## Be3HgS4 (P-43m)
r2SCAN results
mh* (harmonic average over directions): 0.534 m_0
Hill shear modulus: 40.78 GPa
VRH Young's modulus: 105.6 GPa
elastic modulus C11: 128.0 GPa
elastic modulus C12: 64.47 GPa
elastic modulus C44: 48.18 GPa

## Ba3Ga2Ge2 (Immm), (010) surface, 5.0 Å film
WC results
density of states within about 0.2 eV of the Fermi energy: 0.669 states/eV per atom

## Ti7As2S2 (Imm2), neutral vacant S site, 33-atom cell, chemical potentials of the pure elements
r2SCAN results
formation energy E_f: 4.73 eV

## MgHf2Ni2 (P4/mbm)
r2SCAN results
density of states within about 0.2 eV of the Fermi energy: 0.662 states/eV per atom

## trihafnium tetranitride (Hf3N4) (C2/m), (001) surface plane, d_slab = 16.2 Å
HSE06 results
calculated smallest direct gap: 2.171 eV
observed: bulk Hf3N4 (I-43d): band gap 1.8 eV (at an unstated temperature, by x-ray absorption and emission)

## Ni3Sn (P63/mmc), (10-10) surface plane, d_slab = 9.1 Å
WC results
work function Φ: 4.39 eV

## CaTl3 (Pm-3m), (111) surface plane, d_slab = 11.0 Å
HSE06 results
remark: doubtful: it includes the strain energy of another functional's geometry
γ_surf: 0.41 J m⁻²

## SnTe5 (P2/m), (100) surface plane, d_slab = 21.9 Å
LDA results
remark: doubtful: it includes the strain energy of another functional's geometry
γ_surf: 0.41 J m⁻²

## La2VPt3Si4 (P-4m2)
HSE06 results
density of states within about 0.4 eV of the Fermi energy: 0.339 states/eV per atom
spin polarization near the Fermi level: -5.23 %
largest single-site spin moment (m_max): 2.369 μB

## CaCoMnGe2 (I-4m2), (100) surface plane, d_slab = 5.9 Å
GAM results
remark: doubtful
spin polarization near the Fermi level: -26.94 %

## tungsten diarsenide (WAs2) (C2/m), vanadium-on-W substitution, 1 of 12 replaced
HSE06 results
density of states within about 0.4 eV of the Fermi energy: 0.292 states/eV per atom

## FeCo2Pt3Ni2 (P4mm), Au-on-Co substitution (next to 4 Co and 8 Pt), 12.5% Au doping
optPBE-vdW results
density of states within about 0.4 eV of the Fermi energy: 1.269 states/eV per atom
spin polarization near the Fermi level: -47.98 %
total spin moment per cell: 33.58 μB
largest single-site spin moment (m_max): 2.760 μB